Calculated properties

Ni2B in I4/mcm, -0.5% uniaxial strain along [001] by mBEEF => electronic DOS in a window of about ±0.2 eV centered on the Fermi energy 0.573 states/eV per atom
Sc2AuGa3 in P3m1, no. 156 by WC => theoretical bandgap energy 0.00 eV
Cu2B2S3Se in Pc by HSE => total energy with respect to the C2 configuration with 50% unlike-atom pairs 3.255 meV/atom
BaLuTe2Br in P4/mmm, no. 123 by rSCAN => theoretical bandgap energy 1.09 eV
La3Ni2N6 in I4/mmm, no. 139, on the lattice of La3Ni2O6 by DFT-LDA => theoretical bandgap energy 0.00 eV
C8H6F3NO in P-1 by PET-OMat-S+D3(BJ) (machine-learned potential) (remark: without LO-TO splitting) => top zone-centre optical mode 3358 cm-1
Ti2NbMoS8 in Pmm2, no. 25 by r²SCAN+rVV10 (remark: doubtful) => optical constant k at λ = 589 nm 0.688
CuMoF6 in P63/mmc, no. 194 by HSE => maximum local spin moment 0.857 Bohr magnetons
SrNi2O6 in P-31m by HSE12 => maximum local spin moment 0.400 Bohr magnetons
α-nitrogen (N) by DD-RSH-CAM => theoretical bandgap energy 14.99 eV; vs measured: N2 (Pa-3): optical gap = 8.5 eV (film, 6 K, VUV absorption)
GeCl3 in R-3, at 4 GPa by GW (G₀W₀@HSE06) => theoretical bandgap energy 6.72 eV
C16H4Cl4N4 in P-1, at 4 GPa by HSE06+D3 => theoretical E_g (direct) 2.303 eV